Calculated properties

Calculations on La2YLuO6 (P3m1) with DFT (PBE) yield a cell volume per atom of 15 Å3/atom.
With MACE-MPA-0 (machine-learned potential), we obtain for LaYH2O4 (Pm) a cell volume per atom of 12 Å3/atom.
With LAK, we obtain for wurtzite GaN (P63mc) a cell volume per atom of 12 Å3/atom. In experiments on it, the volume is 11.52 Å³/atom (diffraction).
With PBEsol+D3(BJ), we obtain for Mg5Se4Te (I-4m2) a formation energy from the elements of -1.1 eV/atom.
With SevenNet-0 (machine-learned potential), we obtain for ZnHgFeCr (P4mm) (remark: not the ground state) a formation energy from the elements of 0.3 eV/atom.
With PW91, we obtain for Al2AgNi (R3m) (-1.5% equibiaxial strain in (0001)) (remark: doubtful) an energy relative to the unstrained structure of 4.246 meV/atom.
With DFT (PBE), we obtain for Al2PAs (P3m1) (+2% equibiaxial strain in (0001)) a minimum optical phonon frequency ω_min at the Γ point (imaginary modes negative) of 89.03 cm⁻¹.
Calculations on a 2D sheet of molybdenum diselenide (MoSe2) (in the NbSe2 lattice) with DFT (PBEsol) yield a computed direct gap Eg,dir of 1.154 eV.